Task: estimate the DFT (LDA) result for Ga2 Na2 O2 S1 Se1 (space group Pm, #6) (+1% (001) biaxial strain).
Answer: calculated VBM–CBM gap 2.11 eV

Q: What does PBEsol+DMFT give for Ag4 Mg1 Ti1 (space group Cmmm, #65)?
A: The largest local d moment surviving at long times in the paramagnet is 0.307 μB, the largest instantaneous d-shell magnetic moment is 1.748 μB and the ratio of the quasiparticle effective mass to the band mass is 1.212.

Q: What does DFT (r2SCAN) give for Al2 Au3 Rh1 S6 (space group C2/m, #12)?
A: The cell volume per atom is 19.1 A^3/atom.

Task: estimate the DFT (r2SCAN) result for As1 P2 Sc4 Te1 (space group Cmmm, #65).
Answer: unit-cell parameter a 7.803 Å, b lattice parameter 10.99 Å, c-axis lattice parameter 3.881 Å, volumetric mass density 4.432 g/cm³ and average nearest-neighbor distance ⟨d<sub>NN</sub>⟩ 2.700 Å

Task: estimate the DFT (r2SCAN) result for Co2 Mo1 (space group Immm, #71) (+3% (001) biaxial strain).
Answer: net spin moment 0.86 Bohr magnetons per atom

Task: estimate the hybrid DFT (HSE06) result for Cr1 Fe1 Ta2 (space group P4/mmm, #123).
Answer: electronic DOS in a window of about ±0.2 eV centered on the Fermi energy 0.551 states/eV per atom, spin polarization around the Fermi energy -7.12 % and largest atomic spin magnetic moment 2.421 μB

Q: What does DFT (r2SCAN) give for Ag1 F6 Rb1 Si1 (space group P312, #149) (remark: doubtful: two programs disagree under PBEsol)?
A: The c-axis lattice parameter is 5.383 Å.

Task: estimate the r2SCAN-L result for C5 V1 W4 (space group P-6m2, #187).
Answer: cell volume per atom 10.3 A^3/atom

Task: estimate the PET-MAD-S 1.6 (machine-learned potential) result for Pt2 Ru4 Ta1 W1 (space group C2/m, #12).
Answer: Hill shear modulus 149.5 GPa, Young's modulus (Voigt–Reuss–Hill average) 378.8 GPa, ν<sub>VRH</sub> 0.267, longitudinal wave velocity of the polycrystalline aggregate 5.340 km/s, transverse elastic wave velocity in the polycrystal 3.011 km/s and θ<sub>D</sub> from elastic constants 408.1 K

Q: What does r2SCAN+D3(BJ)-ATM give for At3 Sc1 (space group Cmcm, #63) (remark: doubtful: it includes the strain energy of another functional's geometry)?
A: The formation enthalpy is -1.39 eV atom⁻¹.

Q: What does SG4 give for Ba4Au4BiSb3 (space group P-43m)?
A: The formation enthalpy is -0.65 eV atom⁻¹.

Q: What does MACE-MPA-0 (machine-learned potential) give for C1 Cu1 Ir1 Sr2 (space group P4/mmm, #123)?
A: The bulk elastic modulus is 58 GPa.

Q: What does PET-OMAD-S (machine-learned potential) give for SnGeSi8C2 (space group Cm)?
A: The maximum zone-centre phonon frequency ω<sub>max</sub> of the modelled cell is 720.1 cm-1 and the energy relative to the composition-weighted average of GeSi<sub>4</sub>C and SnSi<sub>4</sub>C in their P3m1 forms is 7.691 meV per atom.

Q: What does SevenNet-l3i5 (machine-learned potential) give for 15R-SiC (space group R3m, #160)?
A: The lowest ω<sub>opt</sub>(Γ) (< 0 if imaginary) is 141.6 cm-1.

Task: estimate the DFT (r2SCAN) result for Ge1 Si3 Ti2 (space group Cm, #8).
Answer: electronic DOS in a window of about ±0.2 eV centered on the Fermi energy 0.442 states/eV per atom, direction-averaged Drude plasma frequency 6.071 eV and directionally averaged resistivity–mean free path product 9.915 10⁻¹⁶ Ω m²

Q: What does mBEEF give for hcp Ag (space group P63/mmc)?
A: The cell volume per atom is 17.5 A^3/atom.
In experiments on Ag (P63/mmc), the volume is 17.81 Å³/atom (diffraction).